L12 CrNi3 in Pm-3m by DFT (PBEsol) (remark: without LO-TO splitting) → top zone-centre optical mode 288 cm^-1
MoIr in P4/mmm, No. 123 by vdW-DF3-opt1 (remark: without LO-TO splitting) → top zone-centre optical mode 168 cm^-1
YIrAl2 in Cmcm by optB86b-vdW → electronic DOS in a window of about ±0.2 eV centered on the Fermi energy 0.640 states/eV per atom
CsHF in C2/m, No. 12, under uniaxial strain of -0.75% in the [100] direction by DFT (PBEsol) → cell parameter a 5.791 angstrom, lattice parameter b 5.846 angstrom, c 8.546 angstrom, density ρ 3.727 g cm⁻³, mean nearest-neighbor separation 1.988 angstrom, shortest H–neighbor distance in the first coordination shell 0.773 angstrom
PtAlGe in F-43m, No. 216 by DFT (PBEsol) → mean atomic volume 17.3 A^3/atom
MgRh5 in P-62m, +1% biaxial strain in the (0001) plane by HSE06 hybrid DFT → mean atomic volume 14.0 A^3/atom
ScAlO3 in R3c by r2SCAN meta-GGA → incompressibility 195 GPa [experiment: ScAlO3 (Pnma): bulk modulus 218 GPa (isothermal equation of state from diffraction to 5.2 GPa)]
AuSn2 in R-3m by HSE06 hybrid DFT (remark: doubtful; without LO-TO splitting) → top zone-centre optical mode 103 cm^-1
Cu5Si in Cmmm by SevenNet-0 (machine-learned potential) → incompressibility 138 GPa
ordered Cs<sub>0.5</sub>Li<sub>0.5</sub>I in P4/nmm, No. 129, under uniaxial strain of +1.5% in the [001] direction by GAM → calculated VBM–CBM gap 3.04 eV
LiClF<sub>6</sub> in R-3, No. 148 by PET-MAD-S 1.6 (machine-learned potential) (remark: doubtful: it relaxed to a cell whose proportions differ from the given one's by over 8%) → elastic stiffness coefficient c<sub>44</sub> 6.57 GPa, Poisson's ratio from the Hill-averaged bulk and shear moduli 0.279, polycrystalline longitudinal sound velocity 2.996 km/s, transverse wave speed c<sub>T</sub> in a polycrystalline solid 1.659 km/s, θ<sub>D</sub> from the mean sound velocity 232.2 K
Li<sub>4</sub>SrAs<sub>2</sub> in R-3m, No. 166 by PET-OMAD-S (machine-learned potential) → shear modulus (VRH average) 31.52 GPa, Hill-averaged Young's modulus 73.94 GPa, elastic stiffness coefficient c<sub>11</sub> 92.56 GPa, elastic stiffness coefficient c<sub>12</sub> 16.71 GPa, elastic stiffness coefficient c<sub>13</sub> 9.53 GPa, elastic stiffness coefficient c<sub>33</sub> 83.44 GPa
IrIn6 in P4/mmm, +3% biaxial strain in the (110) plane by DFT (PBEsol) → frequency of the lowest Γ-point optical mode (negative values denote imaginary frequencies) 17.13 cm^-1
ordered Ga<sub>0.2</sub>Al<sub>0.8</sub>Sb<sub>0.2</sub>As<sub>0.8</sub> in Imm2, No. 44, P = 6 GPa by r2SCAN+D4 → frequency of the lowest Γ-point optical mode (negative values denote imaginary frequencies) 55.58 cm^-1
NaBiTi<sub>2</sub>O<sub>6</sub> in R3, No. 146 by r2SCAN meta-GGA → calculated VBM–CBM gap 3.09 eV [experiment: Bi0.5Na0.5TiO3 (rhombohedral perovskite, R3c): band gap 3.3 eV]
PN2F5 in P1, at 1.5 GPa by HSE06+D3(BJ) → frequency of the lowest Γ-point optical mode (negative values denote imaginary frequencies) 39.76 cm^-1